Calculated properties

According to LDA, the (11-20) surface of InAlBi2 in R-3m (6.4 Å film) has a computed energy gap of 0.00 eV. At the GGA-PBE level, the (10-10) surface of MoAl5 in P6322 (4.3 Å film) shows a computed energy gap of 0.00 eV. According to HSE, the (11-20) surface of InGaAl3As5 in R3m (8.2 Å film) has a computed energy gap of 1.76 eV. According to vdW-DF-cx, the (010) surface of Sc2S3 in C2/m (10.9 Å film) has a computed energy gap of 1.36 eV. When bulk Sc2S3 (Fddd) is measured, the band gap is 2.53 eV (powder, diffuse reflection spectroscopy). At the r²SCAN+rVV10 level, HfPt2Se5Te in Cm (remark: doubtful: the gap is so narrow that the bands may be crossed or inverted) shows a computed energy gap of 0.08 eV. At the GLLB-SC level, the (110) surface of InP (indium phosphide) (film thickness 8.3 Å) shows a computed energy gap of 2.42 eV. Experiment gives bulk InP (zincblende, F-43m) a band gap of 1.34 eV (300 K, direct). According to GGA-PBE, TaNO in C2/m has a computed energy gap of 2.36 eV. In experiments on TaNO (C2/m), the band gap is 2.03 eV (powder, optical). At the HSE06@PBE level, chalcopyrite GaLiTe2 shows a computed energy gap of 2.39 eV. Experiment gives it a band gap of 2.31 eV (chalcopyrite). According to LDA, a film, in (0001) orientation, of Co-Cu compound CoCu2 (slab thickness ca. 13 Å, Miller indices {111} referred to the underlying cubic lattice) has a computed energy gap of 0.00 eV. At the PBE0@PBE level, PbCdS2 in R-3m shows a computed energy gap of 1.94 eV. At the LDA level, ordered Sn0.5Ge0.25Si0.25 (010) in #8 (film thickness 8.2 Å) shows a computed energy gap of 0.00 eV. At the HSE06@PBE level, the (10-11) surface of CaZn2As2 in P-3m1 (6.4 Å film) shows a computed energy gap of 1.63 eV.